Task: estimate the HSE06@PBE result for monoclinic HfSe<sub>2</sub> (hafnium diselenide) (space group P2<sub>1</sub>/c, no. 14) (-1% biaxial strain in the (100) plane).
Answer: calculated band gap 1.44 eV
Experiment gives unstrained HfSe2 (P-3m1) a band gap of 1.1 eV.

Q: What does GLLB-SC give for trigonal GeSeSn<sub>2</sub>Te<sub>2</sub> (space group P3m1, no. 156) (+1% biaxial strain in the (0001) plane)?
A: The direction-averaged hole mass m<sub>h</sub> (harmonic mean) is 0.083 mₑ.

Q: What does PBEsol give for Ti2AlGaO6 (space group R3)?
A: The magnetic moment per atom is 0.20 μ_B/atom.

Task: estimate the PBEsol result for delta2-molybdenum mononitride (+2.25% biaxial strain in the (0001) plane).
Answer: ε<sub>⊥</sub> (normal to the (0001) plane) -1.278 %

Task: estimate the PET-OMat-S (machine-learned potential) result for monoclinic CoFe<sub>3</sub>Mn<sub>3</sub> (space group Cm, no. 8).
Answer: lowest optical phonon frequency at Γ (imaginary shown as negative) 148.6 cm⁻¹

Q: What does LDA give for tetragonal Mg<sub>2</sub>N<sub>4</sub>SiSn (space group I-4, no. 82) (+1.5% uniaxial strain along [100], other dimensions held) (remark: without LO-TO splitting)?
A: The ω<sub>max</sub>(Γ) is 771 cm⁻¹.

Task: estimate the r²SCAN result for tetragonal CoFe<sub>5</sub>NiPt (space group P4/mmm, no. 123).
Answer: magnetic moment per atom 2.10 μ_B/atom

Q: What does TPSS give for orthorhombic NbO<sub>10</sub>TaV<sub>2</sub> (space group Amm2, no. 38)?
A: The calculated direct band gap is 1.717 eV.

Q: What does r²SCAN give for tetragonal GeO<sub>5</sub>W (space group I4mm, no. 107)?
A: The formation energy is -1.86 eV per atom.

Q: What does PBEsol give for rhombohedral CdCs<sub>2</sub>O<sub>6</sub>S<sub>2</sub> (space group R-3m, no. 166) (at 1.5 GPa)?
A: The calculated direct band gap is 3.619 eV.

Task: estimate the PBEsol result for PtNi3Al4 (space group R3).
Answer: average volume per atom 12.7 Å³ per atom

Q: What does PBE give for orthorhombic CCrTe (space group Pmn2<sub>1</sub>, no. 31) (-1% biaxial strain in the (010) plane)?
A: The unit-cell parameter a is 3.359 Å, the unit-cell edge length b is 4.756 Å, the cell parameter along the c axis is 5.731 Å, the ρ is 6.950 g/cm3, the avg. NN distance r<sub>NN</sub> is 2.076 Å and the d<sub>min</sub>(C–first shell) is 2.028 Å.

Q: What does GW (G0W0 from PBE) give for trigonal ordered In<sub>0.25</sub>Al<sub>0.75</sub>N (space group P3m1, no. 156) (at 15 GPa)?
A: The calculated band gap is 2.82 eV.

Q: What does PBE+D4 give for Al2SeS (space group R3m)?
A: The calculated band gap is 1.12 eV.

Q: What does rev-vdW-DF2 give for trigonal Ge<sub>2</sub>SbScTe<sub>5</sub> (space group P3m1, no. 156) (at 1 GPa)?
A: The ΔV/V is -2.143 %.

Q: What does PBE give for rhombohedral NaPt<sub>4</sub>Sb<sub>2</sub> (space group R-3m, no. 166)?
A: The formation energy is -0.28 eV per atom.

Task: estimate the r²SCAN result for monoclinic O<sub>12</sub>Si<sub>3</sub>Sn<sub>2</sub>Ti (space group P2, no. 3) (+1% biaxial strain in the (100) plane) (remark: doubtful).
Answer: direction-averaged hole mass m<sub>h</sub> (harmonic mean) 5.973 mₑ

Q: What does HSE06+D4 give for rhombohedral ordered Sr<sub>0.5</sub>Ca<sub>0.5</sub>O (space group R-3m, no. 166)?
A: The calculated band gap is 4.95 eV.

Q: What does HSE06@PBE give for rhombohedral NaInO<sub>2</sub> (sodium indate) (space group R-3m, no. 166) (+2.4% biaxial strain in the (0001) plane)?
A: The calculated band gap is 3.06 eV.
Measurements on unstrained NaInO2 (R-3m) find a band gap of 3.9 eV (powder).

Q: What does SevenNet-l3i5 (machine-learned potential) give for rhombohedral AgCu<sub>2</sub>Ni (space group R3m, no. 160)?
A: The Voigt–Reuss–Hill shear modulus is 36.17 GPa, the Hill Young's modulus E<sub>H</sub> is 99.79 GPa, the c<sub>11</sub> is 217.8 GPa, the c<sub>12</sub> is 118.8 GPa, the c<sub>13</sub> is 95.71 GPa and the c<sub>33</sub> is 194.0 GPa.

Q: What does rev-vdW-DF2 give for monoclinic Al<sub>2</sub>InN<sub>5</sub>Sc<sub>2</sub> (space group C2/m, no. 12)?
A: The direction-averaged hole mass m<sub>h</sub> (harmonic mean) is 0.504 mₑ.

Task: estimate the r²SCAN+D3(BJ) result for rhombohedral Bi<sub>2</sub>S<sub>3</sub> (bismuth sulfide) (space group R-3m, no. 166) (+0.75% biaxial strain in the (0001) plane).
Answer: calculated direct band gap 0.961 eV
When Bi2S3 (Pnma) is measured, the smallest direct gap is 1.7 eV (electrodeposited film).

Task: estimate the PBEsol result for WO3 (space group Pm-3m) (-0.75% biaxial strain in the (110) plane).
Answer: ρ 7.074 g/cm3, avg. NN distance r<sub>NN</sub> 1.893 Å, d<sub>min</sub>(W–first shell) 1.886 Å, longest W–X distance (X = first-shell neighbor) 1.899 Å and ε<sub>⊥</sub> (normal to the (110) plane) 0.585 %
In the lab, unstrained WO3 (P21/c) shows a density of 7.16 g/cm³ (crystalline, approximate).

Task: estimate the mBJ result for cubic Ni<sub>2</sub>GeO<sub>4</sub> (nickel germanate) (space group Fd-3m, no. 227) (+0.75% biaxial strain in the (001) plane).
Answer: electron effective mass 0.42 mₑ

Task: estimate the r²SCAN result for Ga3AlAs4 (space group P-4m2).
Answer: bulk modulus K 73 GPa

Q: What does PBEsol give for wurtzite indium antimonide (space group P6<sub>3</sub>mc, no. 186)?
A: The bulk modulus K is 43 GPa.
When InSb (zincblende, F-43m) is measured, the bulk modulus is 47 GPa.

Q: What does vdW-DF-C09 give for hexagonal yttrium orthoaluminate (space group P6<sub>3</sub>/mmc, no. 194) (+4.5% biaxial strain in the (11-20) plane, other dimensions held)?
A: The calculated band gap is 3.02 eV.

Q: What does PBE give for orthorhombic MoNi<sub>11</sub>Zr (space group Imm2, no. 44)?
A: The highest spin magnetic moment among all atomic sites is 0.000 μB.

Q: What does r²SCAN give for hexagonal ordered Ta<sub>0.5</sub>Nb<sub>0.5</sub>N (space group P-6m2, no. 187) (+1.5% biaxial strain in the (0001) plane)?
A: The DOS within ~0.2 eV of E<sub>F</sub> is 0.179 states/eV per atom and the Fermi-surface average of v<sub>F</sub> is 4.836 10⁵ m/s.

Q: What does PBE give for orthorhombic Hf<sub>5</sub>N<sub>6</sub>Ta (space group Amm2, no. 38) (+0.8% biaxial strain in the (001) plane)?
A: The DOS within ~0.4 eV of E<sub>F</sub> is 0.292 states/eV per atom, the energy relative to the unstrained structure is 2.637 meV per atom and the half-trace of the in-plane stress tensor (compression negative) is 4.644 GPa.

Q: What does LAK give for rhombohedral MnNa<sub>2</sub>O<sub>8</sub>V<sub>3</sub> (space group R3, no. 146) (remark: not the ground state)?
A: The magnetic moment per atom is 0.57 μ_B/atom.

Q: What does SCAN give for monoclinic ordered Zr<sub>0.25</sub>Ti<sub>0.75</sub>O<sub>2</sub> (space group P2/m, no. 10) (-1% biaxial strain in the (010) plane)?
A: The calculated band gap is 2.35 eV.